Computed values

MACE-MPA-0 (machine-learned potential) predicts that HfCrCN [P3m1, trigonal] has a C44 of 61.35 GPa, a νH of 0.306, a longitudinal wave speed cL in a polycrystal of 5.722 km/s, a transverse sound velocity vt of the polycrystalline aggregate of 3.024 km/s and a Debye temperature (elastic) of 464.5 K. rev-vdW-DF2 gives MoSnTe₄ [P3m1, trigonal] a heat of formation of 0.01 eV per atom. GGA-PBE predicts that Ge₅SiN₈ [R-3m, rhombohedral] has a heat of formation of -0.10 eV per atom. GGA-PBEsol predicts that wurtzite InP [P63mc] has an average volume per atom of 25.4 Å3/atom. Measurements on InP (F-43m) find a volume of 25.03 Å³/atom (diffraction). PW91 predicts that Ga2AlN3 [P3m1] (+1.5% uniaxial strain along [11-20]) has an electron effective mass of 0.19 mₑ. GGA-PBEsol predicts that SrMn2As2 [P-3m1] (+1.6% biaxial strain in the (0001) plane) has a highest spin moment of any atom of 3.730 Bohr magnetons. Measurements on unstrained SrMn2As2 (trigonal CaAl2Si2-type, P-3m1) find an ordered moment of 3.6 μB (for Mn, neutron diffraction). revPBE gives cubic BaSnO₃ [Pm-3m, cubic] (-0.5% [001] uniaxial strain) (remark: doubtful: it includes the strain energy of another functional's geometry) an E_strained − E_unstrained of 0.581 meV atom⁻¹. RPBE+U gives half-Heusler LuPtBi a near-Fermi-level density of states (DOS, window half-width ≈ 0.2 eV) of 0.088 states/eV per atom. GGA-PBE gives WNb [Cmmm, orthorhombic] (in the unit cell of WMo) a compression modulus of 295 GPa. GGA-PBE predicts that PdNi₂Sn [Fm-3m, cubic] has a calculated VBM–CBM gap of 0.00 eV. HSE06 hybrid DFT gives a sheet of NaBiCl4 an E_vac − E_VBM of 8.19 eV. r2SCAN meta-GGA gives ScTaO₄ [Cmc2₁, orthorhombic] (remark: doubtful) an orientationally averaged effective hole mass (harmonic average) of 1.481 mₑ. GGA-PBE gives SnGeSe₂ [R3m, rhombohedral] a calculated density of 5.626 g/cm3, an average nearest-neighbor distance ⟨dNN⟩ of 2.802 Å, a length of lattice vector a of 4.122 Å, a lattice parameter c of 21.01 Å and a mean first-shell distance at the Se site of 2.884 Å. SevenNet-l3i5 (machine-learned potential) predicts that NaLi₂F₃ [Immm, orthorhombic] (remark: without LO-TO splitting) has a top zone-centre optical mode of 420 cm-1. GGA-PBE gives NaBiO₂ [C2/c, monoclinic] (+1.5% [001] uniaxial strain) a longest Bi bond length in the first coordination shell of 2.408 Å and a strain averaged over the two transverse directions of -0.479 %. GGA-PBEsol gives MgTiO₃ [C2/m, monoclinic] (+3% (001) biaxial strain) a lowest zone-centre optic mode frequency (negative when imaginary) of 86.09 cm-1. GFN1-xTB (tight binding) predicts that WMoSSe₃ [P3m1, trigonal] (remark: doubtful: it relaxed to a cell whose proportions differ from the given one's by over 8%) has an average volume per atom of 18.7 Å3/atom. GGA-PBE predicts that GaAs [F-43m, cubic] (in the unit cell of GaP) has an average nearest-neighbor distance ⟨dNN⟩ of 2.383 Å and an average distance from the As site to its 4 nearest neighbors of 2.383 Å. PBE+D3 gives K₂IBr [P4/mmm, tetragonal] a calculated smallest direct gap of 3.263 eV. AM05 predicts that Sr₃HfRuO₇ [I4mm, tetragonal] (remark: doubtful: the run may have ended in a false, metastable or unconverged electronic or spin state) has a near-Fermi-level density of states (DOS, window half-width ≈ 0.4 eV) of 0.398 states/eV per atom and a highest spin moment of any atom of 0.001 Bohr magnetons. r²SCAN+rVV10 predicts that GeSSe [P2₁/m, monoclinic] has a calculated VBM–CBM gap of 0.00 eV. GGA-PBE predicts that HfO2 [P42/nmc] (+1% uniaxial strain along [001]) has a length of lattice vector a of 3.586 Å, a lattice parameter c of 5.281 Å, a calculated density of 10.30 g/cm3, an average nearest-neighbor distance ⟨dNN⟩ of 2.060 Å, a shortest O–neighbor distance in the first coordination shell of 2.060 Å and a longest O bond length in the first coordination shell of 2.060 Å. In the lab, unstrained HfO2 (phase not stated) shows a density of 10.2 g/cm³. GGA-PBEsol gives open-framework Si (Si24) [Cmcm, orthorhombic] an isotropic shear modulus μ (Hill approximation) of 46.47 GPa, a Young's modulus E in the Hill approximation of 117.2 GPa, a total energy with respect to the diamond structure of 93.40 meV atom⁻¹, a νH of 0.261 and an estimated Vickers hardness (empirical correlation) of 7.017 GPa. Experiment gives Si (Fd-3m) a Young's modulus of 165 GPa and a Poisson's ratio of 0.22 (298 K). Experiment gives Si (diamond, Fd-3m) a Knoop hardness of 1150 kgf/mm² (300 K). Experiment gives Si (phase not stated) a shear modulus of 66.5 GPa (isotropic average). GGA-PBEsol predicts that Zn6S5Se [P3m1] (-2% biaxial strain in the (0001) plane) has an average volume per atom of 19.1 Å3/atom.